First-principles data

sodium phosphide (Na3P) (Pm-3m, no. 221) by HSE06 → E_form -0.27 eV atom⁻¹ [experiment: Na3P (Na3As type, P63/mmc): formation enthalpy = -32 kcal/mol, or -0.347 eV/atom]
Ni3Sb2 (Ibam, no. 72) by SevenNet-0 (machine-learned potential) → atomic volume 16.1 Å3/atom
YScO4 (Cm, no. 8) by PBEsol → polycrystalline transverse sound velocity 3.930 km/s, Debye temperature from elastic wave velocities 579.0 K
YMnCuP2 (I-4m2, no. 119) by PBEsol (remark: not the ground state) → DOS near EF (about ±0.2 eV) 0.566 states/eV per atom, degree of spin polarisation around EF -32.92 %, largest local magnetic moment (spin contribution) 1.556 μ_B, magnetocrystalline anisotropy K per atom (K > 0 for an easy axis) -0.007 meV/atom, magnetocrystalline anisotropy energy density (positive for an easy axis) -0.083 MJ/m³, element-resolved orbital moment for the most magnetic element 0.034 μ_B
Mn2CoSi (F-43m, no. 216) by LDA → DOS near EF (about ±0.2 eV) 0.806 states/eV per atom, avg. Fermi velocity vF 1.504 10⁵ m/s, degree of spin polarisation around EF 86.29 %, largest local magnetic moment (spin contribution) 2.236 μ_B
BaLuCuS3 (Cmcm, no. 63) by PET-OMAD-S (machine-learned potential) → E_form -1.67 eV atom⁻¹
NOBrF4 (I4cm), at 1 GPa by PBEsol+D3(BJ) → average electron effective mass 1.91 m₀
Sn2ZnO2Cl2 (C2/m, no. 12) by r2SCAN+rVV10 → average electron effective mass 0.46 m₀
Ga4AlBAs6 (P3m1, no. 156) by LDA → atomic volume 20.9 Å3/atom
SnSi3O6 (R3, no. 146) by r2SCAN+rVV10 → crystallographic density Dx 3.904 g cm⁻³, mean NN distance 1.840 Å, lattice parameter along the a axis 4.832 Å, mean first-shell distance ⟨R⟩ for the Si site 1.829 Å
CrTi2HfC2N2 (Cm), Cm order with 42% unlike pairs by PBEsol → DOS near EF (about ±0.4 eV) 0.380 states/eV per atom, degree of spin polarisation around EF -4.51 %, largest local magnetic moment (spin contribution) 1.968 μ_B, energy per atom referenced to the Cm-ordered phase with 29% unlike pairs -13.10 meV/atom
Mn2RuGa (P4/mmm), on the lattice of Mn2FeGa by PBEsol → net magnetic moment μ 1.21 μ_B/atom [experiment: Mn2RuGa (C1b, F-43m): saturation moment per atom = 0.1 μB (cubic film)]
LiGeBiSe3 (P3m1, no. 156) by r2SCAN → elastic stiffness c13 20.51 GPa, elastic stiffness c33 52.38 GPa, elastic stiffness c44 7.55 GPa, Hill-averaged Poisson ratio 0.321, polycrystalline P-wave velocity 3.143 km/s, polycrystalline transverse sound velocity 1.615 km/s
C7H16F3NO3S (P-1), at 2 GPa by r2SCAN+rVV10 (remark: doubtful) → hole effective mass mh* harmonically averaged over directions 7.655 m₀
TiNbO4 (I-4m2, no. 119), in the HfNbO4 lattice by PBEsol → net magnetic moment μ 0.12 μ_B/atom
Ho2CN2O2 (P-3m1, no. 164) by PBEsol → largest local magnetic moment (spin contribution) 3.845 μ_B
ZrNbSi2Bi2 (P4mm, no. 99) by PBEsol+DMFT → largest screened d-shell local moment in the paramagnetic phase 0.063 μ_B, largest equal-time local magnetic moment of any d shell 1.739 μ_B, quasiparticle mass enhancement 1.039
HfV8Mo2W (P3m1, no. 156), under 2.5 GPa by r2SCAN → volume change -1.145 %
CoNiW2P4 (P-3m1, no. 164), under 3 GPa by AM05 → DOS near EF (about ±0.2 eV) 0.322 states/eV per atom
HfCr6Ge6 (P6/mmm, no. 191) by PBE → E_form -0.16 eV atom⁻¹
Mg3Cu3P4 (P-43m, no. 215) by r2SCAN → crystallographic density Dx 3.639 g cm⁻³, mean NN distance 2.407 Å, lattice parameter along the a axis 5.612 Å, mean bond length between the P site and its 6 nearest neighbours 2.448 Å
Y3GeN (Pm-3m, no. 221), in the La3GeN lattice by PBEsol → DOS near EF (about ±0.2 eV) 0.713 states/eV per atom
cobalt phosphosulfide (CoPS) (Pca2_1, no. 29) by WC → computed band gap 1.12 eV [experiment: CoPS (pyrite-type derivative, tetragonal): band gap = 0.4 eV (298 K)]
zinc sulfide (ZnS) (P6_3mc, no. 186) by PBEsol → atomic volume 19.2 Å3/atom [experiment: volume = 19.78 Å³/atom (16-layer polytype, diffraction)]
BaSrPb4O6 (Amm2, no. 38), in the BaSrSn4O6 lattice by PBEsol → hole effective mass mh* harmonically averaged over directions 0.503 m₀
Ta2TiWCo8 (P-4m2, no. 115), under 6 GPa by r2SCAN → optical reflectivity at a wavelength of 589 nm 59.95 %, n(589 nm) 3.246, k at 589 nm 3.793, n(193 nm) 1.302, k at 193 nm 2.374
Fe2B (I4/mcm), -1.2% biaxial strain in the (001) plane by SevenNet-0 (machine-learned potential) → total energy per atom referenced to zero strain 3.607 meV/atom, average of the two in-plane principal stresses (tension taken as positive) -5.462 GPa
Nb3B4 (Immm, no. 71), (100) plane strained biaxially by +2% by PET-OMat-S (machine-learned potential) → atomic volume 10.9 Å3/atom [experiment: unstrained Nb3B4 (Immm): volume = 10.97 Å³/atom (diffraction)]
B6P3AsSb2 (P3m1, no. 156) by MACE-MPA-0 (machine-learned potential) → elastic stiffness c44 56.54 GPa, Hill-averaged Poisson ratio 0.315, hardness (Vickers, empirical estimate) 9.331 GPa, polycrystalline P-wave velocity 7.045 km/s, polycrystalline transverse sound velocity 3.664 km/s, Debye temperature from elastic wave velocities 502.7 K
Zr3Pd3Al2Ga (Amm2, no. 38) by MACE-MPA-0 (machine-learned potential) (remark: doubtful: it relaxed to a cell whose proportions differ from the given one's by over 8%) → frequency of the lowest Γ-point optical mode (negative values denote imaginary frequencies) 92.03 1/cm
Fe4Pt3Ni (C2/m, no. 12) by HISS → DOS near EF (about ±0.2 eV) 0.354 states/eV per atom, degree of spin polarisation around EF -54.61 %, largest local magnetic moment (spin contribution) 3.422 μ_B
Ca3NiN2O (P4/mmm, no. 123) by SOGGA (remark: not the ground state) → computed band gap 0.00 eV